Calculated properties

Formula, Symmetry, System, Theory, Remark, Result, observed
MnWO4, P2/c, -, DFT-PBE, -, net magnetization 0.83 μ_B/atom, -
monoclinic NbOBr3, C2/m, fixed PaOBr3 cell, rVV10, doubtful, electron effective mass m* 3.70 m_e, -
monoclinic ordered Sc0.8Al0.2N, C2/m, -, DFT-PBE, doubtful: the gap is so narrow that the bands may be inverted, hole effective mass (harmonic mean over directions) 0.391 m_e, -
iron selenide (FeSe), -, "two-dimensional structure, biaxial in-plane strain ε = +1%", MACE-MPA-0 (machine-learned potential), without LO-TO splitting, highest optical phonon frequency at Γ 274 1/cm, -
hafnium tantalum selenide (HfTaSe4), -, "two-dimensional structure, biaxial in-plane strain ε = -1%", DFT (LDA), -, density of electronic states g(E) within roughly 0.2 eV on either side of the Fermi level 0.361 states/eV per atom, -
tetragonal potassium nickel oxide (K2NiO2), I4/mmm, (001) plane strained biaxially by -2.4%, PW91, -, net magnetization 0.40 μ_B/atom, -
GeSb2S2Te2, -, "two-dimensional structure, biaxial in-plane strain ε = -1.6%", rVV10, doubtful, conduction band minimum below the vacuum level 5.48 eV, -
tetragonal silver lithium zinc sulfide (AgLiZnS2), I-4m2, -, DFT-PBEsol, doubtful, average electronic part of the relative permittivity 8.425; direction-averaged n(0) 2.902, -
orthorhombic indium gallium aluminum phosphide (In3GaAlP5), Imm2, +1.8% shear deformation between [100] and [010], AM05, -, theoretical lowest direct band-gap energy E_dir 1.204 eV, -
LiBiO3, R-3c, at 7.5 GPa, DFT-r2SCAN, -, V/N 11.2 Å³ per atom, -
Ti3PtS8, R-3m, -, GLLB-SC, -, hole effective mass (harmonic mean over directions) 0.393 m_e, -
hcp Rh, P63/mmc, +1.6% uniaxial deformation along [11-20], SCAN, -, density of electronic states g(E) within roughly 0.2 eV on either side of the Fermi level 1.668 states/eV per atom, -
Cd3P2, Ia-3, -, DFT-r2SCAN, -, V/N 23.7 Å³ per atom, Cd3P2 (Pn-3m): volume 22.25 Å³/atom (diffraction)
AgCu2Al, R-3m, at 16 GPa, optB88-vdW, -, density of electronic states g(E) within roughly 0.2 eV on either side of the Fermi level 0.254 states/eV per atom, -
rhombohedral nickel zinc selenide (NiZnSe2), R-3m, (0001) plane strained biaxially by -2.4%, DFT-PBE, -, V/N 17.0 Å³ per atom, -
orthorhombic Nb2Mo3Co3 intermetallic, Amm2, -, DFT-PBE, -, ΔE_f 0.17 eV/atom, -